First-principles data

HSE gives Sr5Bi2O2 (P4/mmm) (temperature: 300) a lattice thermal conductivity along the c axis at 300 K (BTE, HSE06) of 1.79 W/(m·K).
HSE gives CuIrO$_2$ (copper iridium oxide) (R$\bar{3}$m, rhombohedral) (temperature: 300) a lattice thermal conductivity along the c axis at 300 K (BTE, HSE06) of 70.60 W/(m·K).
HSE predicts that AsN$_3$Zn$_2$ (Imm2, orthorhombic) (temperature: 300) has a lattice thermal conductivity along the c axis at 300 K (BTE, HSE06) of 37.89 W/(m·K).
HSE gives Co$_3$InSnS$_2$ (cobalt indium tin sulfide) (R$\bar{3}$m, rhombohedral) (temperature: 300) a lattice thermal conductivity along the c axis at 300 K (BTE, HSE06) of 4.44 W/(m·K).
In experiments on O4SiZr (I41/amd), the thermal conductivity is 4.8 W/(m K) (zircon, along c, 298 K). HSE gives O$_4$SiZr (I4$_1$/amd, tetragonal) (temperature: 300) a lattice thermal conductivity along the c axis at 300 K (BTE, HSE06) of 23.69 W/(m·K).
HSE gives K$_6$MgCl$_8$ (potassium magnesium chloride) (Fm$\bar{3}$m, cubic) (temperature: 300) a lattice thermal conductivity along the c axis at 300 K (BTE, HSE06) of 0.96 W/(m·K).
As measured, Y2O3 (Ia-3) has a thermal conductivity of 12.72 W/(m K) (300 K). HSE gives Y$_2$O$_3$ (yttrium oxide) (R$\bar{3}$c, rhombohedral) (temperature: 300) a lattice thermal conductivity along the c axis at 300 K (BTE, HSE06) of 12.51 W/(m·K).
HSE predicts that MgO$_8$Si$_2$Sr$_3$ (C2/c, monoclinic) (temperature: 300) has a lattice thermal conductivity along the c axis at 300 K (BTE, HSE06) of 1.69 W/(m·K).
HSE predicts that Mg$_2$CdO$_3$ (magnesium cadmium oxide) (P$\bar{3}$m1, trigonal) (temperature: 300) has a lattice thermal conductivity along the c axis at 300 K (BTE, HSE06) of 7.20 W/(m·K).
HSE predicts that Be$_3$V$_2$O$_8$ (beryllium vanadium oxide) (C2, monoclinic) (temperature: 300) has a lattice thermal conductivity along the c axis at 300 K (BTE, HSE06) of 20.48 W/(m·K).
HSE predicts that Mg$_{12}$S$_{23}$ (magnesium sulfide) (P3, trigonal) (temperature: 300) has a lattice thermal conductivity along the c axis at 300 K (BTE, HSE06) of 1.59 W/(m·K).
HSE predicts that NiPtS$_2$ (nickel platinum sulfide) (Pmna, orthorhombic) (temperature: 300) has a lattice thermal conductivity along the c axis at 300 K (BTE, HSE06) of 58.64 W/(m·K).